Calculated properties

Compound, Symmetry, System, Theory, Remark, Result, observed
ordered Ba₀.₅Ca₀.₅RuO₃, Fm3̄m, -, HSE06, -, magnetic moment per atom 0.43 Bohr magnetons per atom, -
TiVSi4, C2, "Zr substituting for Ti, 1 in 6", PBEsol, -, substitutional energy 0.15 eV, -
ordered Mg₀.₂Zn₀.₈O, R3m, "neutral Zn monovacancy (site 2 of 4), 30-atom supercell", PBEsol, "doubtful: the moment doesn't fit the electron count, so bands are partly filled on this k-mesh", total magnetization of the cell 1.838 Bohr magnetons; highest spin moment of any atom 0.305 Bohr magnetons, -
ZrN, P63/mmc, "neutral N vacancy, 36-atom cell", LDA, -, density of states within about 0.4 eV of the Fermi energy 0.288 states/eV per atom, -
ordered PbS₀.₈Se₀.₂, I4/mmm, -, PET-MAD-S 1.6 (machine-learned potential), -, elastic stiffness constant C44 15.05 GPa; Voigt-Reuss-Hill Poisson ratio ν_VRH 0.293; polycrystalline longitudinal elastic wave velocity vl 3.437 km/s; shear sound speed (polycrystalline) 1.859 km/s; θD from the mean sound velocity 205.1 K, -
ThPd₂Si₂, -, "thin film exposing the (100) face, ca. 10 Å thick", PBEsol, -, density of states within about 0.2 eV of the Fermi energy 0.697 states/eV per atom, -
platinum diarsenide, C2/m, -, optB88-vdW, -, density of states within about 0.2 eV of the Fermi energy 0.347 states/eV per atom, -
tungsten(110), -, t_film = 8.9 Å, LDA+SOC, -, calculated band-gap energy 0.00 eV, "bulk W (Im-3m): band gap 0 eV (a metal, no gap)"
ordered Si₀.₂₅Ge₀.₇₅, P4̄m2, -, GFN1-xTB (tight binding), -, calculated band-gap energy 0.20 eV, -
MgZnO2, C2/m, "(010) surface, 4.5 Å film", HSE06, "doubtful: the step to a band edge, which was taken from another method's bands, may not hold here", calculated Eg^dir 1.682 eV, "MgZnO2 (alloy, P63mc): band gap 4.5 eV (film)"
A-type scandia(0001), -, t_film = 5.5 Å, r2SCAN, -, valence band maximum below the vacuum level 7.41 eV, -
titanium trisulfide, P2₁/m, "nanosheet, 2 monolayers", HSE06, -, calculated band-gap energy 1.12 eV, bulk TiS3 (P21/m): optical gap 1.0 eV (rounded literature value)